First-principles data

Formula	Space group	lab value	Theory	Result
cubic ZnSe	No. 225	ZnSe (F-43m): volume 22.55 Å³/atom (diffraction)	DFT (r2SCAN)	volume 18.8 Å³/atom
Hf2NiP	P21/m	-	DFT (r2SCAN)	bulk modulus 176 GPa